formula & space group & case & method & remark & result & expt. \\
\hline
VPd$_{3}$ & #221 & - & BEEF-vdW & - & density of states within about 0.2 eV of the Fermi energy 1.293 states/eV per atom; DOS spin polarization near E$_{F}$ 84.73 %; maximum local spin moment 1.514 Bohr magnetons & - \\
SiSn & #156 & - & GGA-PBEsol & - & atomic volume 26.9 Å³ per atom & - \\
NaHg$_{2}$GaSe$_{3}$S & #8 & - & r²SCAN & - & E$_{form}$ -0.63 eV per atom & - \\
VAu$_{3}$ & #221 & - & MACE-MPA-0 (machine-learned potential) & - & E$_{form}$ 0.11 eV per atom & - \\
FeNi$_{5}$ & #189 & - & PET-OMat-S (machine-learned potential) & - & G$_{VRH}$ 85.33 GPa; Young's modulus E in the Hill approximation 221.0 GPa; single-crystal elastic constant C11 307.9 GPa; single-crystal elastic constant C12 131.8 GPa; single-crystal elastic constant C13 98.72 GPa; single-crystal elastic constant C33 342.2 GPa & - \\
VCrPt$_{6}$ & #123 & - & GGA-PBEsol & - & shear sound speed (polycrystalline) 2.575 km/s; θ$_{D}$^el 351.8 K & - \\
C$_{28}$H$_{24}$N$_{2}$O$_{4}$S$_{4}$ & #2 & 2 GPa & HLE16 & - & conduction-band effective mass 1.99 m_0 & - \\
Cu$_{4}$Hg$_{2}$SiGeS$_{4}$Se$_{4}$ & #1 & -2.4% biaxial strain in (010), no Poisson relaxation & r²SCAN & doubtful: two programs disagree under PBEsol & strain-induced change in total energy 14.01 meV per atom & - \\
SrRh$_{4}$P$_{3}$ & #123 & - & r²SCAN & - & unit-cell parameter a 3.920 angstrom; c-axis lattice parameter 8.668 angstrom; mass per unit volume 7.381 g/cm^3; mean nearest-neighbour distance 2.444 angstrom; shortest P–X distance (X in the first shell) 2.316 angstrom; longest P–neighbour distance in the first coordination sphere 2.416 angstrom & - \\
Ca$_{3}$Ni$_{8}$In & #160 & 20 GPa & GGA-PBEsol & - & density of states within about 0.4 eV of the Fermi energy 0.703 states/eV per atom & - \\
La2ScAlO6 & P-6m2 & - & SOGGA & - & atomic volume 17.3 Å³ per atom & - \\
ScPd$_{6}$In$_{2}$ & #189 & - & r²SCAN & - & density of states within about 0.2 eV of the Fermi energy 0.388 states/eV per atom; G$_{VRH}$ 36.29 GPa; Young's modulus E in the Hill approximation 100.0 GPa; single-crystal elastic constant C11 213.5 GPa; single-crystal elastic constant C12 130.7 GPa; single-crystal elastic constant C13 103.2 GPa & - \\
Mn$_{3}$GeTe$_{4}$ & #121 & - & r2SCAN+rVV10 & not the ground state & maximum local spin moment 4.584 Bohr magnetons & - \\
Sc2HfN3 & P-3m1 & - & v2-sregTM & - & density of states within about 0.2 eV of the Fermi energy 0.179 states/eV per atom & - \\
BaCd$_{2}$P$_{2}$ & #164 & under biaxial strain of -3% in the (11$\bar{2}$0) plane & PET-OMAD-S (machine-learned potential) & without LO-TO splitting & ω$_{max}$(Γ) 284 cm⁻¹ & unstrained BaCd2P2 (P-3m1): highest zone-centre phonon = 262 cm⁻¹ (powder, Raman) \\
AuNi$_{2}$In$_{2}$ & #107 & - & PET-OMat-S (machine-learned potential) & - & single-crystal elastic constant C11 93.74 GPa; single-crystal elastic constant C12 77.18 GPa; single-crystal elastic constant C13 68.95 GPa; single-crystal elastic constant C33 107.5 GPa; single-crystal elastic constant C44 -21.79 GPa & - \\
La$_{3}$LuBiSb$_{3}$ & #38 & under biaxial strain of +1.5% in the (001) plane & r²SCAN & - & density of states within about 0.2 eV of the Fermi energy 0.084 states/eV per atom; strain-induced change in total energy 4.804 meV per atom; direction-averaged in-plane stress σ$_{ip}$ (positive for tension) 1.522 GPa & - \\
CI5NS2 & P-1 & - & HSE06+D3 & doubtful: two programs disagree under rev-vdW-DF2 & unit-cell parameter a 8.580 angstrom; unit cell dimension b 8.876 angstrom & - \\
Mg$_{2}$Sc$_{2}$O$_{5}$ & #194 & under uniaxial strain of -4.5% in the [1$\bar{1}$00] direction & r²SCAN & - & strain-induced change in total energy 11.33 meV per atom; σ$_{uniaxial}$ (tensile > 0) -6.064 GPa & - \\
TiCoCuAl & #216 & - & HSE & - & atomic volume 12.7 Å³ per atom & - \\
C$_{6}$H$_{6}$IP & #11 & under uniaxial strain of -2.4% in the [010] direction & HSE06+D3 & - & atomic volume 13.8 Å³ per atom & - \\
Ru2Ge & P-62m & - & GGA-PBEsol & - & min. optical phonon freq. at Γ (imag. as negative) 61.65 cm⁻¹ & - \\
MgCl$_{2}$ (magnesium chloride) & - & freestanding sheet, +1% equibiaxial in-plane strain & HSE & - & E$_{vac}$ − E$_{VBM}$ 9.27 eV & - \\
Ta$_{5}$W$_{2}$ & #139 & - & GGA-PBEsol & - & atomic volume 17.0 Å³ per atom & - \\